Calculated properties

When the (100) intermetallic TiCo2Al surface (No. 44) (6.2 Å film) is calculated with r2SCAN (remark: doubtful), the work function is 4.0 eV.

When a neutral Ni-site vacancy (VNi) in intermetallic ScNi4Ga (No. 216) (24-atom cell, from the pure elements) is calculated with r2SCAN, the formation energy is 1.4 eV.

We ran r²SCAN+SOC on a neutral Ba-site vacancy (VBa) in BaPdSb2 (barium palladium antimonide) (No. 11) (32-atom cell, from the pure elements) (remark: doubtful: it includes the strain energy of another functional's geometry) and found that its formation energy is 3.9 eV.

We ran PBEsol on Y4Sc3GaC4O4 (No. 6) and found that its electron effective mass is 0.38 electron masses.

We ran r²SCAN+D3(BJ) on the (100) facet of CsNaPtAs2 (cesium sodium platinum arsenide) (No. 63) (10.2 Å film) and found that its calculated band gap is 0.5 eV.

When a thin (010)-oriented layer of Hf4O (hafnium oxide) (about 14 Å thick, with Ti for the outermost Hf) is calculated with r2SCAN, the magnetic moment is 0.3 μB per atom.

When the (010) TiSiGe surface (No. 43) (8.6 Å film) is calculated with WC, the work function is 3.6 eV.

When IrPdSi2 (iridium palladium silicide) (No. 26) is calculated with r2SCAN, the lattice constant a is 3.484 Å, the lattice constant b is 6.100 Å, the lattice constant c is 5.463 Å, the density is 10.15 g/cm³, the mean distance to the nearest neighbour is 2.410 Å and the shortest distance between two atoms is 2.398 Å.

When Ag substituting for Au (AgAu) in intermetallic TiCo4Au (No. 216) (1 in 4) is calculated with MS0 (remark: doubtful), the density of states within about 0.4 eV of the Fermi level is 0.722 states/eV per atom, the spin polarisation near the Fermi level is -45.33 %, the net spin moment of the cell is 20.96 μB and the largest spin moment on one atom is 1.733 μB.

We ran PBEsol on Y5Sc3C2N2S4 (No. 8) and found that its density of states within about 0.4 eV of the Fermi level is 0.237 states/eV per atom and its energy of mixing from Y4CNS2 and Sc4CNS2 in the P2/m structure is 32.39 meV/atom.

When BaGeP2 (No. 122) is calculated with SOGGA11, the bulk modulus is 44 GPa.

We ran PBEsol on intermetallic WMo2Cr (No. 99) and found that its bulk modulus is 287 GPa.

When the (110) surface of Sr3In4Ge2 (C2/m) (8.6 Å film) is calculated with r2SCAN, the surface energy is 0.7 J/m².

We ran HSE06 on the (111) facet of Mn2Rh6B (manganese rhodium boride) (No. 225) (4.5 Å film) (remark: doubtful) and found that its work function is 4.7 eV.

When CsRbOsO4 (cesium rubidium osmium oxide) (No. 82) is calculated with MACE-MPA-0 (machine-learned potential), the bulk modulus is 18 GPa.

When the (11-20) facet of RbCrSe2 (rubidium chromium selenide) (No. 164) (7.6 Å film) is calculated with HSEsol, the electron affinity is 2.9 eV.

When Bi substituting for Te (BiTe) (site 7 of 8) in ordered HgS0.1Se0.1Te0.8 (No. 1) (1 in 16) is calculated with PBEsol (remark: doubtful: the moment doesn't fit the electron count, so bands are partly filled on this k-mesh), the net spin moment of the cell is 0.555 μB and the largest spin moment on one atom is 0.093 μB.

When intermetallic MgZrGa6 (No. 123) is calculated with PBEsol, the density of states within about 0.4 eV of the Fermi level is 0.363 states/eV per atom.

We ran HSE06+D3 on ordered CdI1.5Br0.5 (No. 6) and found that its volume is 36 Å³ per atom.

When Sb substituting for Sn in MgSnF6 (R-3) (1 in 4) is calculated with r2SCAN, the substitution energy is 2.5 eV.

We ran r2SCAN on LaGaSe2 (lanthanum gallium selenide) (No. 26) and found that its formation energy is -1.6 eV per atom.

We ran HSE06 on a neutral Nb-site vacancy (VNb) (site 1 of 2) in Nb4GeC2Sb (No. 187) (32-atom cell, from the pure elements) (remark: doubtful: it includes the strain energy of another functional's geometry) and found that its formation energy is 2.9 eV.

We ran PBEsol on CsGaBiH (cesium gallium bismuth hydride) (No. 156) and found that its calculated band gap is 0.0 eV.

When Pd substituting for Ti (PdTi) in TiS3 (titanium sulfide) (No. 11) (1 in 8) is calculated with r²SCAN+rVV10, the calculated widest gap near the Fermi level is 0.477 eV and the calculated gap between filled and empty levels is 0.477 eV. In the lab, undoped TiS3 (P21/m) shows a band gap of 0.9 eV (77 K, photocurrent spectroscopy).

When a neutral As-site vacancy (VAs) (site 2 of 2) in ordered Ta0.25Nb0.75As0.5P0.5 (No. 5) (32-atom cell, from the pure elements) is calculated with r²SCAN+SOC (remark: doubtful: it includes the strain energy of another functional's geometry), the formation energy is 4.1 eV.

We ran r2SCAN on a neutral Ba-site vacancy (VBa) in Ba2Pd4GaSb3 (barium palladium gallium antimonide) (No. 115) (30-atom cell, from the pure elements) and found that its formation energy is 3.9 eV.

When the (10-11) facet of ZrFe6Ge6 (zirconium iron germanide) (No. 191) (7.6 Å film) is calculated with PBEsol (remark: not the ground state), the magnetic moment is 0.8 μB per atom.

We ran PBEsol+DMFT on Sc2V2O7 (scandium vanadium oxide) (No. 12) and found that its largest lasting moment of a d shell in the paramagnet is 0.819 μB, its largest instantaneous moment of a d shell is 1.608 μB and its mass enhancement of the quasiparticles is 2.593.

We ran PBEsol on Lu substituting for La in La2NiCuGe2 (P-6m2) (1 in 8) and found that its substitution energy is 0.2 eV.

We ran PBEsol on Zn substituting for Sn (ZnSn) in intermetallic Nb6IrSn (No. 200) (1 in 4) and found that its density of states within about 0.4 eV of the Fermi level is 1.004 states/eV per atom.

When a neutral Ti-site vacancy (VTi) (15-fold site) in Ti10CuSb5 (titanium copper antimonide) (No. 5) (32-atom cell, from the pure elements) is calculated with HSE06 (remark: doubtful: it includes the strain energy of another functional's geometry), the formation energy is 2.0 eV.

When a neutral S antisite on the Tl site (STl) in NaTlS3 (sodium thallium sulfide) (No. 8) (30-atom cell) is calculated with TASK, the calculated widest gap near the Fermi level is 1.563 eV and the calculated gap between filled and empty levels is 0.000 eV.